Calculations on BaHo2ZnO5 (Pnma) with DFT-PBEsol yield an average volume per atom of 13.4 Å³ per atom. Experiment gives it a volume of 13.87 Å³/atom (diffraction).
With PBE+D3, we obtain for CsBi4Te6 (C2/m) an average volume per atom of 36.3 Å³ per atom. When CsBi4Te6 (C2/m) is measured, the volume is 36.49 Å³/atom (293 K, diffraction).
With rVV10, we obtain for perovskite RbCoF3 an average volume per atom of 14.3 Å³ per atom.
With SCAN, we obtain for CsCl-type ScRh an average volume per atom of 16.4 Å³ per atom. In experiments on it, the volume is 16.45 Å³/atom (diffraction).
With DFT (LDA), we obtain for TlTaS3 (Pnma) an average volume per atom of 21.4 Å³ per atom. In the lab, it shows a volume of 22.97 Å³/atom (diffraction).
With revPBE+D3, we obtain for geikielite (MgTiO3) (R-3) an average volume per atom of 10.2 Å³ per atom. Experimentally, MgTiO3 (R-3) has a volume of 10.25 Å³/atom (diffraction).
With PBE0, we obtain for alpha-NaVO3 an average volume per atom of 14.3 Å³ per atom. As measured, NaVO3 (Cc) has a volume of 13.74 Å³/atom (diffraction).
With DFT-HSE06, we obtain for YNi2B2C (I4/mmm) an average volume per atom of 10.6 Å³ per atom.